Computed values

| Formula | Symmetry | Case | Functional | Remark | Result | expt. |
|---|---|---|---|---|---|---|
| MoSSe | - | atomically thin sheet, +2% biaxial strain in its plane | PBEsol | doubtful | EA 4.1 eV | - |
| B2 ScRu | #221 | +1.5% biaxial strain in the (001) plane | CHGNet 0.3.0 (machine-learned potential) | - | elastic strain energy 2.955 meV/atom; half-trace of the in-plane stress tensor (compression negative) 1.901 GPa | - |
| CdPbTeSe | P-6m2 | - | vdW-DF-C09 | - | calculated E_g 0.0 eV | - |
| tetragonal NiMnSb | #119 | - | WC | not the ground state | magnetization M 0.0 Bohr magnetons per atom | NiMnSb (C1_b half-Heusler, F-43m): saturation moment per atom = 1.33 μB |
| cubic PbHfO3 | Pm-3m | - | CHGNet 0.3.0 (machine-learned potential) | - | V/N 14 A^3/atom | PbHfO3 (Pbam): volume = 14.10 Å³/atom (100 K, diffraction) |
| rhombohedral Zr₃NbO₈ | #166 | - | revPBE | doubtful | mean density of states in a window of roughly ±0.4 eV centred on E_F 0.327 states/eV per atom | - |
| orthorhombic BaAl₂TiO₆ | #44 | - | PBE | - | calculated E_g 2.1 eV | - |
| rhombohedral V₃BiSb | #166 | +1% biaxial strain in the (0001) plane, other dimensions held | PET-OMat-S (machine-learned potential) | - | elastic strain energy 2.444 meV/atom; half-trace of the in-plane stress tensor (compression negative) 2.032 GPa | - |
| WGe2SiO8 | Cmm2 | - | LDA | - | bulk modulus 216 GPa | - |
| GeS | - | sheet | HSE06@PBE | - | calculated E_g 2.0 eV | - |
| tetragonal ordered MgS₀.₅Te₀.₅ | #123 | - | PBE | - | calculated E_g 1.0 eV | - |
| hexagonal GaS | #187 | -1.5% biaxial strain in the (0001) plane | PBE+D3(BJ) | - | ε_⊥ (normal to the (0001) plane) 0.760 % | - |